DFT results

Ba$_{16}$ZrSn$_7$O$_{32}$ (C2/m)
functional: r²SCANh
calculated electronic band gap: 4.55 eV

Ru3Rh (Pmmn)
functional: r²SCAN
mean atomic volume: 13.5 Å³ per atom

alpha-AgGaO$_2$ (R$\bar{3}$m)
functional: HSE
remark: or more
smallest HSE06-calculated vertical energy difference between the electron band and the next band near the CB edge: 3 eV

Ba$_2$Si (Pnma), (011) face
functional: r²SCAN
γ$_{surf}$: 0.50 J m⁻²

MnSiO3 (C2/c)
functional: r²SCAN+U+rVV10
mean atomic volume: 11.4 Å³ per atom
measured: MnSiO3 (P-1): volume = 11.60 Å³/atom (diffraction)

β-Sr2SiO4 (P21/c)
functional: HSE
total magnetic moment per atom: 0.00 μ_B/atom

Rb$_2$HfW$_3$O$_{12}$ (R$\bar{3}$m)
functional: a fit to the RPA's screening (on r²SCAN's bands)
screening parameter: 1.27 Å⁻¹

TaMo$_2$ (I4/mmm)
functional: r²SCAN
shear modulus μ: 116 GPa
E: 302 GPa

PrTaO$_4$ (I4$_1$/amd)
functional: r²SCAN
crystallographic density D$_x$: 6.60 g/cm³
formation energy ΔE$_{cp}$ relative to the most competing phases: 104 meV atom⁻¹

RaInAlSe$_4$ (P4/nbm)
functional: r²SCAN+rVV10, without spin-orbit coupling, over all directions
conduction-band effective mass: 0.33 m_0

ordered Mg$_{0.8}$Zn$_{0.2}$O (C2/m)
functional: a hybrid's calculation of manganese's light (HSE06 ΔSCF on r²SCAN+U's structure, scaled to measurement)
Mn²⁺ emission energy: 1.642 eV

Ba$_3$Ag$_4$Au$_4$ (Immm), (114) face
functional: r²SCAN
remark: on (114), next to Ag, Au and Ba
dissociation barrier of adsorbed H$_2$ (r2SCAN): 0.48 eV
dissociative adsorption barrier of gas-phase H$_2$ (r2SCAN): 0.414 eV
r2SCAN energy of H$_2$ fragments coadsorbed on neighboring sites: -0.06 eV
E$_{TS}$(H$_2$ dissociation, r²SCAN): 0.41 eV

TeS4O14 (P21/c)
functional: an optimally tuned hybrid (PBE-based, with a spin-orbit correction)
calculated energy difference ΔE$_g$ between the smallest direct and fundamental band gaps using the optimally tuned (OT) hybrid: 0.00 eV

Sc$_2$Mo$_3$O$_{12}$ (Pbcn)
functional: an optimally tuned hybrid with spin-orbit coupling
calculated electronic band gap: 6.34 eV

Mg$_8$ZnN$_6$ (P6$_3$/mcm), Ag$_{\mathrm{Mg}}$
functional: the study of a defect (r²SCAN, against HSE06's band edges)
mid-gap defect formation energy in the most favourable chemical-potential limit: 3.00 eV

TbReB$_4$ (Pbam)
functional: HSE
remark: 4f levels left out
calculated electronic band gap: 0.00 eV